Computed values

At the DFT (PBEsol) level, Pb₂BeMgP₂As₂ (space group P1) shows a volume of 24 Å³/atom.
At the MACE-MPA-0 (machine-learned potential) level, Cd₂PbSSe₂ (space group P3m1) shows a volume of 25 Å³/atom.
Experimentally, BaSi2 (P-3m1) at ambient pressure has a volume of 25.20 Å³/atom (diffraction). According to OFR2, EuGe2-type BaSi₂ (P = 2 GPa) has a volume of 24 Å³/atom.
Measurements on V2Ni3O8 (Cmce) find a volume of 10.65 Å³/atom (diffraction). According to r2SCAN+rVV10, V₂Ni₃O₈ (space group P1̄) has a volume of 11 Å³/atom.
According to SCAN+rVV10, NbMoS3Se (space group P3m1) (-0.75% uniaxial strain along [11-20]) (remark: doubtful: the cell isn't fully relaxed) has a volume of 19 Å³/atom.
Experimentally, AuTi3 (Pm-3m) has a volume of 17.83 Å³/atom (diffraction). According to rMS-RPBEl, AuTi₃ (space group P4/mmm) has a volume of 17 Å³/atom.
At the DFT (LDA) level, Zr₃S₅Te (space group P3m1) (+1.5% axial strain in the [112̄0] direction) shows a volume of 22 Å³/atom.
At the DFT (LDA) level, GaAlTe₃ (space group Cc) ((100) biaxial strain, ε = +1%) shows a volume of 30 Å³/atom.
According to MACE-MPA-0 (machine-learned potential), Zn₂AuCaSi (space group I4mm) has a volume of 19 Å³/atom.
At the vdW-DF3-opt2 level, Ge3Si (space group Pmma) (+1.5% biaxial strain in the (010) plane) shows a volume of 23 Å³/atom.
At the r2SCAN+rVV10 level, FeRhCoSi (space group F-43m) (-1% uniaxial strain along [001]) shows a volume of 12 Å³/atom.
At the r2SCAN+SOC level, Ga₃In₂N₃Sb₂ (space group R3m) shows a volume of 19 Å³/atom.
At the PET-OMAD-S (machine-learned potential) level, InScN₂ (space group R3̄m) ((0001) biaxial strain, ε = +1.6%) shows a volume of 12 Å³/atom.
At the DFT (r2SCAN) level, CdNaP (space group P4/nmm) shows a volume of 22 Å³/atom.
At the DFT (PBEsol) level, Ga2Al3PSb4 (space group R3m) shows a volume of 27 Å³/atom.
At the AM05+U level, Zn₃BeSeTe₃ (space group Amm2) shows a volume of 25 Å³/atom.
At the DFT (r2SCAN) level, Si2GeC (space group C2/m) shows a volume of 15 Å³/atom.
At the HISS level, AlHfC₂ (space group P4/mmm) (-1.2% axial strain in the [001] direction) shows a volume of 11 Å³/atom.
At the SCAN level, Al₅Sb₃O₃ (space group Pmm2) shows a volume of 23 Å³/atom.
Experimentally, unstrained InN (P63mc) has a volume of 15.39 Å³/atom (diffraction). According to DFT (r2SCAN), InN (space group F-43m) (+1% uniaxial strain along [110]) has a volume of 16 Å³/atom.
Experimentally, Nb2PbO6 (R3m) has a volume of 13.62 Å³/atom (diffraction). At the vdW-DF-C09 level, Nb₂PbO₆ (space group C2/m) shows a volume of 15 Å³/atom.
According to PET-OMAD-S (machine-learned potential), Ba2ZrGeO6 (space group Fm-3m) has a volume of 13 Å³/atom.
According to SCAN+rVV10, Al₂InNi₃ (space group P4/mmm) has a volume of 13 Å³/atom.
According to DFT (PBEsol), CuBa₂LiP₂ (space group P6̄m2) has a volume of 23 Å³/atom.
Measurements on InCu2Zr (Fm-3m) find a volume of 16.15 Å³/atom (diffraction). According to hybrid DFT (HSE06), InCu₂Zr (space group Pmmm) has a volume of 17 Å³/atom.
Experimentally, unstrained TiO2 (I41/amd) has a volume of 11.37 Å³/atom (298 K, diffraction). At the PET-OMAD-S (machine-learned potential) level, anatase TiO₂ (-0.8% axial strain in the [001] direction) shows a volume of 11 Å³/atom.
According to DFT (PBEsol), NaSrAlH6 (space group F-43m) has a volume of 11 Å³/atom.
In experiments on Ba2PbO4 (I4/mmm), the volume is 17.53 Å³/atom (diffraction). According to hybrid DFT (HSE06), Ba2PbO4 (space group Pbam) has a volume of 18 Å³/atom.
According to DFT (LDA), Al₂B₃N₄Sb (space group Imm2) has a volume of 10 Å³/atom.
According to DFT (PBEsol), Ga₄InPAs₄ (space group R3m) (P = 2 GPa) has a volume of 23 Å³/atom.
At the SevenNet-0 (machine-learned potential) level, MgCdSn2P2As2 (space group P1) shows a volume of 27 Å³/atom.
At the DFT (LDA) level, Al₃MgO (space group Pm3̄m) shows a volume of 16 Å³/atom.